Compound & Symmetry & experiment & Theory & Remark & Formation energy [eV per atom] \\
\hline
GeSi4C5 & P3m1 & - & r2SCAN & - & -0.2 \\
MgSc2Se4 (magnesium scandium selenide) & R-3m & - & PET-OMAD-S+D3(BJ) (machine-learned potential) & - & -1.3 \\
TiHf2Se6 & R-3 & - & vdW-DF2 & - & -1.3 \\
InZnHf4N2 & P-6m2 & - & r2SCAN+rVV10+SOC & - & -1.1 \\
CuPdSc & Cmcm & - & N12 & - & -0.5 \\
Mg2CdSTe2 & C222 & - & HSE06 & - & -0.9 \\
Ba2AlNi3Ge4 & C222 & - & PET-OMat-S (machine-learned potential) & - & -0.4 \\
TlCsTe & P3m1 & - & RPA@r2SCAN & - & -0.8 \\
Cu3Nb & P4/mmm & - & HSE06 & doubtful: it includes the strain energy of another functional's geometry & 0.1 \\
CaAgInSe3 & Cm & - & MACE-MPA-0 (machine-learned potential) & - & -0.9 \\
Ga2AlPSb2 & I-4m2 & - & PBEsol & - & 0.1 \\
Sr2ZnCdO2Se2 & Cm & - & PBEsol & - & -1.7 \\
WNbS4 & P2/m & - & r2SCAN+rVV10 & - & -1.0 \\
Ni2HfMg & Fm-3m & - & PBEsol & - & -0.3 \\
Sn2Cu2Pt & P-6m2 & - & MS0 & - & -0.2 \\
Zn4S2SeTe & P3m1 & - & LDA & doubtful: it includes the strain energy of another functional's geometry & -0.7 \\
Mg2HgBeS4 & R3m & - & PBEsol & - & -0.9 \\
Sn2CdSrO6 & R3 & - & r2SCAN & - & -2.0 \\
Zn2PbBeS4 & I-42m & - & PBEsol & - & -0.7 \\
Hf3Ru2Co & P4/mmm & - & PET-OMat-S (machine-learned potential) & - & -0.6 \\
WNbSe2Te2 & P-6m2 & - & vdW-DF-cx & doubtful: it includes the strain energy of another functional's geometry & -0.4 \\
CsO4Br & F-43m & - & HSE06 & doubtful: two programs disagree under PBEsol & -0.4 \\
Pd2Nb3Hf3 & Immm & - & SevenNet-l3i5 (machine-learned potential) & - & -0.3 \\
zinc-blende cadmium sulfide & - & formation enthalpy -148 kJ/mol (give or take 0.022, at 298 K, by oxide melt solution calorimetry) & r2SCAN+rVV10 & - & -0.8 \\